At the PET-OMat-S (machine-learned potential) level, orthorhombic Fe8Co5Pd3 (space group No. 35) shows a formation energy per atom of 0.02 eV atom⁻¹.

At the LAK level, trigonal HgZnBiBr (space group No. 156) (remark: doubtful: it includes the strain energy of another functional's geometry) shows a formation energy per atom of -0.24 eV atom⁻¹.

According to DFT-LDA, orthorhombic Hf3Ni2Si3 (space group No. 63) has a distance from Si to its farthest first-shell neighbor of 2.791 Å.

At the GGA-PBEsol level, orthorhombic ordered W0.5Mo0.5N (space group No. 25) (ε = -3.6% along [001], all other strain components zero) shows an electronic density of states near the Fermi level (within about 0.2 eV) of 0.486 states/eV per atom, an average v_F of 5.810 10⁵ m/s, a strain energy of 28.61 meV/atom and a σ_uniaxial (tensile > 0) of -26.01 GPa.

According to GGA-PBEsol, hexagonal Co5Cu (space group No. 189) (ε = +3.6% along [1-100], all other strain components zero) (remark: doubtful) has a σ_uniaxial (tensile > 0) of 11.56 GPa.

At the DFT-LDA level, tetragonal MgCu2S2 (space group No. 115) shows a formation energy per atom of -0.66 eV atom⁻¹.

At the GGA-PBEsol level, a sheet of HfZrSn2Te8 (-1.5% biaxial strain in its plane) shows an electronic density of states near the Fermi level (within about 0.2 eV) of 0.423 states/eV per atom, a strain energy of 4.447 meV/atom and an average in-plane stress σ_2D (+ tensile, − compressive) of -0.936 N/m.

According to SevenNet-0 (machine-learned potential), trigonal LaBiAl2O6 (space group No. 164) has a K_0 of 156 GPa.

According to SevenNet-0 (machine-learned potential), WC-type vanadium nitride has an average volume per atom of 8.6 Å³ per atom. Experimentally, VN (Fm-3m) has a volume of 8.82 Å³/atom (293 K, diffraction).

According to GGA-PBEsol, TiO2(B) (space group C2/m) has a calculated bandgap of 2.72 eV. Measurements on it find a band gap of 3.0 eV (TiO2 (B), n-type).

At the DFT-LDA level, PdCoB2 (space group Pmn21) (on the lattice of FeCoB2) shows an electronic density of states near the Fermi level (within about 0.2 eV) of 0.550 states/eV per atom.

At the GGA-PBEsol level, hexagonal Sc6CoTe2 (space group No. 189) (-1% [0001] uniaxial strain) shows an electronic density of states near the Fermi level (within about 0.2 eV) of 1.238 states/eV per atom, a strain energy of 0.677 meV/atom and a σ_uniaxial (tensile > 0) of -1.015 GPa.

At the GGA-PBEsol level, PtBi2 (space group P31m) shows an electronic density of states near the Fermi level (within about 0.2 eV) of 0.401 states/eV per atom.

According to HSE06@PBE, tetragonal NaO4I (space group No. 88) (+2.4% [110] uniaxial strain) has a calculated direct band gap of 4.013 eV.

At the r²SCAN+rVV10 level, Pb2Si2Se3Te3 (space group Cm) (remark: doubtful: it includes the strain energy of another functional's geometry) shows a formation energy per atom of -0.19 eV atom⁻¹.

At the GGA-PBE level, orthorhombic Sc6InN7 (space group No. 71) (-1.5% [010] uniaxial strain) shows a distance from In to its farthest first-shell neighbor of 2.357 Å and a mean ε_trans of 0.381 %.